DFT results

Q: What does r2SCAN+rVV10 give for HfS$_{3}$ (P2$_{1}$/m, monoclinic)?
A: The formation energy is -1.39 eV per atom.

Task: estimate the GGA-PBEsol result for Al$_{4}$AsSb$_{3}$ grown cation-first on Ga$_{3}$InSb$_{4}$ that is strained by +0%.
Answer: size of the barrier's strain 2.92 %

Task: estimate the r2SCAN+rVV10 result for Br$_{3}$GeLi (R-3, rhombohedral).
Answer: formation energy -1.00 eV per atom

Q: What does DD-r2SCANH with spin-orbit coupling give for Ba$_{2}$Br$_{4}$·H$_{2}$O (Pmm2, orthorhombic)?
A: The excess of the least direct gap over the band gap by DD-r2SCANH is 0.00 eV.

Task: estimate the r2SCAN+rVV10 result for the (100) surface plane of O$_{7}$P$_{2}$Ti (P2$_{1}$, monoclinic).
Answer: semilocal ionisation energy 9.30 eV and semilocal electron affinity 5.89 eV

Q: What does a hybrid's calculation of manganese's light (HSE06 ΔSCF on r2SCAN+U's structure, scaled to measurement) give for Pb3ZnSnGe4O14 (P1)?
A: The energy of Mn²⁺'s emission is 1.73 eV.

Q: What does r2SCAN+rVV10 give for K2Ti2As2H (I4/mmm)?
A: The density is 3.76 g/cm³, the energy above competing phases is 15 meV/atom, the cohesive energy is 3.62 eV/atom and the states at Fermi level is 0.31 per eV per atom.

Q: What does r2SCAN meta-GGA give for B$_{3}$Cl$_{3}$K (R-3, rhombohedral)?
A: The calculated least direct gap is 3.42 eV.

Q: What does r2SCAN meta-GGA give for B-type O$_{3}$Sm$_{2}$?
A: The formation energy is -3.71 eV per atom.
In experiments on it, the formation enthalpy is -1833.4 kJ/mol (B, 298 K).

Task: estimate the r2SCAN+rVV10 result for the (001) surface plane of beta-O$_{5}$PV.
Answer: semilocal ionisation energy 7.89 eV and semilocal electron affinity 5.86 eV

Q: What does r2SCAN meta-GGA give for LaCo3 (C2/m)?
A: The largest atomic moment is 1.87 μB, the magnetisation is 0.73 T, the size of the spin polarisation at Fermi level is 34 % and the lead of parallel spins over the best other order is 16 meV per magnetic atom.

Task: estimate the r2SCAN meta-GGA result for NiAs-type CuSn (P63/mmc).
Answer: density 8.14 g/cm³, energy above competing phases 11 meV/atom, cohesive energy 3.57 eV/atom and states at Fermi level 0.31 per eV per atom